Simulation summary

## AgCu2PS4 [No. 31], Co substituting for Ag, 1 out of 4
MACE-MPA-0 (machine-learned potential) results
substitution energy E_sub: 0.70 eV

## NbMoTi2O8 [C222]
LDA results
net spin moment: 0.21 μB per atom

## AgCu3(110) [No. 123], slab thickness = 5.7 Å
r²SCAN results
calculated E_gap: 0.00 eV

## Sr2YRh4Sb3 [No. 115], neutral Sb self-interstitial, supercell size: 30 atoms
HISS results
electronic DOS in a window of about ±0.4 eV centered on the Fermi energy: 0.393 states/eV per atom

## ordered ZrW0.5Mo0.5C2 [No. 10]
r²SCAN+D3(BJ) results
electronic DOS in a window of about ±0.4 eV centered on the Fermi energy: 0.292 states/eV per atom

## HfZr3Pt4Al2Bi2 [C2]
PBEsol results
harmonic mean of the directional hole effective masses: 1.177 m₀
alloy formation enthalpy from the I-42d parent compounds Zr2Pt2AlBi and Hf2Pt2AlBi: -0.375 meV per atom

## SrHfIr2Al [I-4m2], neutral Ir vacancy, 25-atom cell
r²SCAN results
electronic DOS in a window of about ±0.4 eV centered on the Fermi energy: 0.523 states/eV per atom

## W5Mo(110) [No. 123], slab thickness = 8.9 Å
HSE06 results
remark: doubtful
electronic DOS in a window of about ±0.2 eV centered on the Fermi energy: 0.639 states/eV per atom

## BaCaCdPAs(100) [No. 36], slab thickness = 4.4 Å
r²SCAN results
calculated smallest valence-to-conduction band gap at the same k-point: 1.055 eV

## Zr6Ga2Al, film with its surfaces parallel to the (10-10) planes, ~13 Å thick, indexed on the ordered crystal's axes, outermost Ga replaced by Zn
WC results
electron work function: 2.93 eV

## orthorhombic MgSiN2 [No. 33], Mn substituting for Mg, 1 out of 8
HSE06 results
calculated largest gap near E_F: 4.602 eV
calculated energy gap between occupied and unoccupied states: 4.602 eV
net spin magnetic moment per cell: 5 μB
maximum spin magnetic moment on a single atom: 4.225 μB
expt.: undoped MgSiN2 (wurtzite-type superstructure, orthorhombic, Pna21): band gap = 5.6 eV (powder, X-ray absorption and emission spectroscopy)

## α2-Ti3Al(10-11), slab thickness = 6.7 Å
r²SCAN results
average nearest-neighbor distance: 2.726 Å
extent of the slab's atomic coordinates along the surface normal: 6.046 Å
minimum interatomic distance: 2.694 Å

## CoNiMn2 [No. 123]
PBEsol+DMFT results
largest local d moment surviving at long times in the paramagnet: 3.475 μB
largest unscreened (instantaneous) d-shell local moment: 3.644 μB

## ordered In0.6Al0.4As0.8Sb0.2(010) [No. 44], slab thickness = 4.3 Å
PBEsol+D3 results
valence band maximum below the vacuum level: 4.75 eV

## MgPbSSe [No. 187], neutral S antisite on the Se site, 32-atom simulation cell, with respect to the elemental phases
rVV10 results
defect formation energy: -0.46 eV

## Al2Si2O7, film with its surfaces parallel to the (010) planes, approximately 12 Å thick, indexed in the unit cell of the ordered structure
HSE06 results
calculated smallest valence-to-conduction band gap at the same k-point: 6.626 eV

## SrTaIr2Al [I-4m2], Zn substituting for Al, 1 in 5
LDA results
electronic DOS in a window of about ±0.4 eV centered on the Fermi energy: 0.702 states/eV per atom

## Ca2TiRh4As3 [P-4m2], neutral Rh-on-As antisite (5-fold site), 30-atom cell, from the pure elements
r²SCAN+SOC results
remark: doubtful: it includes the strain energy of another functional's geometry
defect formation energy: 2.58 eV

## IrNiO4, film with its surfaces parallel to the (010) planes, ~12 Å thick ({110} of the parent tetragonal lattice), outermost O replaced by S
r²SCAN results
remark: doubtful
electron work function: 5.70 eV

## Fe2C, film with its surfaces parallel to the (010) planes, roughly 10 Å in thickness, outermost Fe sites occupied by Cr
HSE06 results
calculated E_gap: 0.00 eV

## ordered Cd0.5Hg0.5Se0.5Te0.5 [No. 156], neutral Hg antisite on the Te site (next to 3 Cd and 1 Hg), 32-atom simulation cell, with respect to the elemental phases
MACE-MPA-0 (machine-learned potential) results
defect formation energy: 1.71 eV

## ScW2Al4 [No. 139], Zn substituting for Al, 1 out of 16
r²SCAN results
cell length a: 6.597 Å
lattice constant c: 5.288 Å
mean distance between the dopant and its 9 nearest neighbours: 2.720 Å
ΔV_atom/V_atom: -0.261 %

## Cs2SeS2 [No. 36], neutral Se monovacancy, supercell size: 40 atoms
PBEsol0 results
calculated largest gap near E_F: 2.591 eV
calculated energy gap between occupied and unoccupied states: 2.591 eV

## SrGeTeO6(11-20) [No. 149], slab thickness = 10.2 Å
LDA results
valence band maximum below the vacuum level: 7.09 eV

## BaCa2Au2 [Cmc21], (010) surface, 14.6 Å film
HSE03+SOC results
electron work function: 2.70 eV

## TiAuAl [No. 187]
PBEsol+DMFT results
largest local d moment surviving at long times in the paramagnet: 0.374 μB
largest unscreened (instantaneous) d-shell local moment: 1.694 μB
m*/m_band: 1.321

## AgZnAsO4(100) [No. 82], slab thickness = 7.5 Å
PBEsol results
surface energy: 0.66 J/m²

## ZrNbV4Ir2 [No. 6]
PET-MAD-S 1.6 (machine-learned potential) results
K_0: 184 GPa

## V2ZnN [No. 166], neutral N monovacancy, 28-atom simulation cell, with respect to the elemental phases
OFR2 results
remark: doubtful: it includes the strain energy of another functional's geometry
defect formation energy: 3.19 eV

## Ca3In2As4 [No. 12]
PBEsol results
average volume per atom: 27.2 Å³/atom

## BeZnGe2As4 [I-4]
HSE06 results
formation enthalpy: -0.25 eV atom⁻¹

## AlB2-type BaGa2, neutral Ba monovacancy, supercell size: 24 atoms
HSE06 results
electronic DOS in a window of about ±0.4 eV centered on the Fermi energy: 0.485 states/eV per atom